First-principles data

| crystal | space group | system | functional | result | experiment |
|---|---|---|---|---|---|
| anatase-type zirconium dioxide | I4$_{1}$/amd, No. 141 | - | rSCAN | calculated band gap 4.48 eV | ZrO2 (phase not stated): band gap 5.8 eV (gate oxide) |
| ordered CuGa$_{0.5}$Al$_{0.5}$O$_{2}$ | P$\bar{3}$m1, No. 164 | - | DFT-LDA | electron effective mass 0.53 m_e | - |
| molybdenum (Mo) | Im$\bar{3}$m, No. 229 | - | r2SCAN meta-GGA | density of states within about 0.2 eV of the Fermi level 0.567 states/eV per atom; mean Fermi velocity 8.304 10⁵ m/s; Drude plasma energy (mean over directions) 8.623 eV; resistivity times mean free path, ρλ (mean over directions) 6.267 10⁻¹⁶ Ω m² | plasma energy 7.2 eV (295 K, Drude fit); Mo (Im-3m): product of resistivity and mean free path 6.2 10⁻¹⁶ Ω m² (film, 295 K, by Fuchs' model, Fuchs-Sondheimer fit of resistivity against thickness) |
| ordered Hf$_{0.5}$Ti$_{0.5}$O$_{2}$ | P2$_{1}$/m, No. 11 | at 1.5 GPa | DFT (PBE) | longest distance from O to its first shell of neighbours 2.310 Å; change in volume -1.062 % | - |